{"compound": "Ba2Au2Ag2Sn3Ge", "space_group": "C2", "method": "HISS+SOC", "density of states within about 0.4 eV of the Fermi level [states/eV per atom]": 0.296}
{"compound": "MgTe", "space_group": "F-43m, No. 216", "system": "+1% axial strain in the [001] direction", "experiment": "unstrained MgTe (β, wurtzite, P63mc): static permittivity = 6.1", "method": "r2SCAN meta-GGA", "static permittivity": 7.3}
{"compound": "AlTi2W", "space_group": "P4/mmm, No. 123", "method": "r2SCAN-L", "energy of formation [eV/atom]": -0.29}
{"compound": "Nb3Pt2V3", "space_group": "Pmm2, No. 25", "method": "DFT (PBEsol)", "calculated band gap [eV]": 0.00}
{"compound": "MoN", "space_group": "P6_3/mmc, No. 194", "system": "(10-10) in-plane biaxial strain of -1.2%", "experiment": "unstrained MoN (phase not stated): band gap = 0 eV (a metal, no gap)", "method": "HSE06 hybrid DFT", "calculated band gap [eV]": 0.00}
{"compound": "O6Pb2TiZr", "space_group": "Cm, No. 8", "experiment": "PbZr0.5Ti0.5O3 (alloy): shear modulus = 30 GPa (ceramic, sample possibly porous)", "method": "DFT (PBEsol)", "hole mass (harmonic mean over directions) [m_e]": 0.534, "shear modulus (Hill average) [GPa]": 35.70, "Young's modulus (Hill average) [GPa]": 97.26, "Poisson's ratio (Hill average)": 0.362, "longitudinal speed of sound in a polycrystal [km/s]": 4.561}
{"compound": "H2CdO2", "space_group": "Cm", "system": "+2% biaxial strain in the (001) plane", "experiment": "H2CdO2 (P-3m1): band gap = 4.45 eV (nanostructure, 40 nm, optical absorption)", "method": "GW (G₀W₀@PBEsol)", "calculated band gap [eV]": 3.34}
{"compound": "Al2Mg2SeTe4", "space_group": "P-3m1, No. 164", "system": "-1% axial strain in the [1-100] direction", "method": "PET-OMAD-S+D3(BJ) (machine-learned potential)", "remark": "without LO-TO splitting", "top optical phonon [cm-1]": 418}
{"compound": "2H-CuAlO2", "space_group": "P63/mmc", "system": "-2.4% biaxial strain in the (11-20) plane", "method": "r2SCAN meta-GGA", "energy relative to the unstrained cell [meV/atom]": 18.95, "mean in-plane stress, positive in tension [GPa]": -13.26}
{"compound": "As3In4Sb", "space_group": "R3m, No. 160", "system": "(0001) in-plane biaxial strain of -1.5%", "method": "r2SCAN meta-GGA", "strain normal to the (0001) plane [%]": 0.897}
{"compound": "AlPd2Sr", "space_group": "P6_3/mmc, No. 194", "method": "r2SCAN meta-GGA", "phonon-limited resistivity at 300 K [μΩ cm]": 10.7}
{"compound": "BiGeSb3SiZn2", "space_group": "P1, No. 1", "method": "DFT (PBEsol)", "volume [Å³/atom]": 28.3}
{"compound": "BaPtP2", "space_group": "P2/m", "method": "r2SCAN meta-GGA", "energy of formation [eV/atom]": -1.05}
{"compound": "NiCu4", "space_group": "I4/m", "system": "-1.2% biaxial strain in the (001) plane", "method": "DFT (PBEsol)", "volume [Å³/atom]": 11.0}
{"compound": "Rb2LiTlI4", "space_group": "P2/m", "method": "r2SCAN+rVV10+SOC", "energy of formation [eV/atom]": -1.50}
{"compound": "SiBr4", "space_group": "I-42m", "method": "mTASK", "calculated smallest direct gap [eV]": 6.519}
{"compound": "tetragonal CdP2", "experiment": "volume = 23.04 Å³/atom (diffraction)", "method": "DFT (PBEsol)", "volume [Å³/atom]": 22.8}
{"compound": "BBr2MgO3TlZn", "space_group": "R3, No. 146", "method": "DFT (PBEsol)", "lowest optical phonon at the zone centre (negative if imaginary) [cm⁻¹]": 26.83, "mean electronic relative permittivity": 3.192, "long-wavelength refractive index (mean over directions)": 1.786, "birefringence (extraordinary less ordinary index)": -0.066}
{"compound": "Sb2Se5Sn", "space_group": "P1, No. 1", "system": "-2.4% biaxial strain parallel to (001), zero out-of-plane strain", "method": "rVV10", "remark": "without LO-TO splitting", "top optical phonon [cm-1]": 230}
{"compound": "GeV5", "space_group": "Cmmm, No. 65", "method": "DFT (PBEsol)", "lowest optical phonon at the zone centre (negative if imaginary) [cm⁻¹]": 124.0}
{"compound": "As4GeMg2Si", "space_group": "I-4, No. 82", "method": "r2SCAN meta-GGA", "remark": "without LO-TO splitting", "top optical phonon [cm-1]": 384}
{"compound": "GeS2Si", "space_group": "Cm, No. 8", "method": "rVV10", "highest zone-centre vibration of the computed cell [cm⁻¹]": 516.9, "energy of mixing from SiS and GeS in the Cmc21 structure [meV/atom]": 19.30}
{"compound": "ZnF2", "space_group": "R-3m", "experiment": "ZnF2 (P42/mnm): formation enthalpy = -764.4 kJ/mol (298 K, fluorine bomb calorimetry)", "method": "r2SCAN+D3(BJ)", "energy of formation [eV/atom]": -2.51}
{"compound": "AsBaSb", "space_group": "Amm2, No. 38", "system": "under an applied pressure of 3 GPa", "method": "DFT (PBEsol)", "volume [Å³/atom]": 29.2}
{"compound": "Ag3HfF7", "space_group": "Cm", "method": "r2SCAN meta-GGA", "mean electron mass [m_e]": 0.65}
{"compound": "Ta2W", "space_group": "I4/mmm, No. 139", "method": "EAM (force field)", "remark": "without LO-TO splitting", "top optical phonon [cm-1]": 161}
{"compound": "Al2As4Ga3P", "space_group": "R3m, No. 160", "method": "HSE06 hybrid DFT", "calculated smallest direct gap [eV]": 1.900, "hole mass (harmonic mean over directions) [m_e]": 0.196}
{"compound": "AgBaO2", "space_group": "Cmmm, No. 65", "system": "same cell size and shape as SrAgO2", "method": "HSE06 hybrid DFT", "calculated band gap [eV]": 0.00}
{"compound": "Na2HgTe2", "space_group": "I4/mmm", "method": "DFT-LDA", "remark": "without LO-TO splitting", "top optical phonon [cm-1]": 224}
{"compound": "R-phase BiFeO3", "system": "(10-10) in-plane biaxial strain of -2%", "experiment": "BiFeO3 (perovskite): saturation moment per atom = 0.01 μB (in a saturating field, 5 K, weak ferromagnetism of canted antiferromagnet, epitaxial film, SQUID magnetometry)", "method": "HSE06 hybrid DFT", "net moment [μB/atom]": 0.00}
{"compound": "Rb2CdZnF6", "space_group": "Fm-3m", "method": "CAM-B3LYP", "volume [Å³/atom]": 15.6}
{"compound": "AuRhIn2", "space_group": "P4/mmm", "method": "r2SCAN+rVV10+SOC", "energy of formation [eV/atom]": -0.28}